First-principles data

| Formula | Space group | System | experiment | Method | Volume per atom [Å³/atom] |
|---|---|---|---|---|---|
| RbKAgSb | Ama2 | - | - | PBEsol | 34.9 |
| Ti2ZnSn | I-4m2 | - | - | PET-OMat-S (machine-learned potential) | 17.7 |
| NaLuAs2O7 | C2 | - | - | r2SCAN | 14.0 |
| MnZnO2 | P-4m2 | - | - | HISS | 12.6 |
| La2GaAl | R3m | - | - | HSE06+D3(BJ) | 24.3 |
| BaCu4As2 | Cmmm | P = 20 GPa | BaCu4As2 (R-3m) at ambient pressure: volume = 18.09 Å³/atom (diffraction) | PET-OMAD-S (machine-learned potential) | 14.8 |
| BaCaAu2Ag2 | P-3m1 | - | - | LDA | 23.9 |
| Ga3AlP2Sb2 | P3m1 | - | - | PET-MAD-S 1.6 (machine-learned potential) | 24.5 |
| Al3BAs4 | Pmm2 | - | - | PBEsol | 20.4 |
| Pd3Te2 | R32 | - | - | PET-OMat-S (machine-learned potential) | 21.9 |
| Ni2PdZn3 | P4/mmm | - | - | MACE-MPA-0 (machine-learned potential) | 12.9 |
| PdSi2 | Fm-3m | - | - | r2SCAN | 16.0 |